[DFT-PBEsol] ordered CuAlTeSe0.5S0.5 (P1): average volume per atom = 22.9 Å3/atom
[DFT-PBEsol] 1T-PdSe2, uniaxial strain ε = -2% along [0001]: average volume per atom = 19.0 Å3/atom [observed: unstrained PdSe2 (Pbca): volume = 21.20 Å³/atom (diffraction)]
[DFT-PBEsol] ordered CdS0.75Se0.25 (P3m1): average volume per atom = 25.6 Å3/atom
[PET-OMat-S (machine-learned potential)] Ti2GeSi2 (Immm): average volume per atom = 15.5 Å3/atom
[DFT-r2SCAN] Cs3Li2I5 (Imm2): average volume per atom = 42.7 Å3/atom
[DFT-PBEsol] ordered Rb0.5K1.5ZnSe2 (Cm): average volume per atom = 29.4 Å3/atom
[mBEEF] FrBiBr6 (R-3), +2.25% equibiaxial strain in (11-20): average volume per atom = 40.8 Å3/atom
[DFT-PBEsol] monoclinic wolframite-type CuWO4, +2% equibiaxial strain in (010) (remark: not the ground state): average volume per atom = 10.9 Å3/atom [observed: unstrained CuWO4 (P-1): volume = 11.02 Å³/atom (diffraction)]